Cu2O(SO4) [Fddd]; r²SCAN; maximum atomic magnetic moment μ_max: 0.64 Bohr magnetons; μ_0M_s: 0.00 T; min(E_non-FM) − EFM: -18 meV per magnetic atom [measured: Cu2O(SO4) (monoclinic dolerophanite, C2/m): ordered moment 0.86 μB (for Cu, 1.5 K, neutron powder diffraction); CuS0.5O2.5 (alloy, C2/m): saturation moment per atom 0.0575 μB (along b, 1.5 K, neutron diffraction)]
Sc4Hf3Os5 [P4/mmm]; r2SCAN, from the Fermi surface; mean free-carrier plasma frequency ωpl: 2.13 eV
Gd3Ni2 intermetallic [Cmcm, orthorhombic]; GGA-PBE; D_calc: 8.03 g/cm3; E_compound − E_competing phases: 86 meV per atom; atomisation energy per atom: 4.36 eV/atom; DOS at the Fermi level: 0.93 per eV per atom
ZrH (zirconium monohydride) [Pm-3, cubic], no spin; r²SCAN; D_calc: 6.14 g/cm3; atomisation energy per atom: 4.43 eV/atom; DOS at the Fermi level: 0.21 per eV per atom
Cu2ZnB2S5 [C222_1, orthorhombic]; r²SCAN; atomic volume: 15 A^3/atom
gamma-platinum(IV) iodide; r2SCAN+rVV10; atomic volume: 36 A^3/atom [measured: PtI4 (Pbca): volume 34.80 Å³/atom (diffraction)]
ScBeB (scandium beryllium boride) [P-62m, hexagonal]; GGA-PBE; computed electronic band gap: 0.0 eV
Pb2CdF6 (lead cadmium fluoride) [Immm, orthorhombic]; HSE; atomic volume: 16 A^3/atom